First-principles data

RbBiO2 in C2/c
functional: DFT-HSE06
formation energy: -1.29 eV/atom

CaCl2 in P42/nmc
functional: r²SCAN+rVV10
volume: 24.7 Å³/atom
experimental value: CaCl2 (Pnnm): volume = 28.09 Å³/atom (diffraction)

La3Sn3As2 in Cmcm
functional: DFT-r2SCAN
volume: 29.0 Å³/atom

Na2Fe2MoO5 in P-1
functional: r²SCAN+U
formation energy: -1.75 eV/atom

Ag3NbS4 in I-42m
functional: DFT-HSE06
calculated least direct gap: 2.53 eV

LiTi2V2O6 in C2
functional: DFT-r2SCAN
calculated least direct gap: 0.29 eV

orthorhombic BaF2 in Pnma
functional: DFT-HSE06
calculated band gap: 9.11 eV
experimental value: BaF2 (fluorite, Fm-3m): band gap = 10.59 eV (low temperature)

MgFeO3 in R3, element: Fe
functional: PBEsol+U+V (U and V by linear response)
largest moment of an atom by PBEsol+U+V: 3.84 μB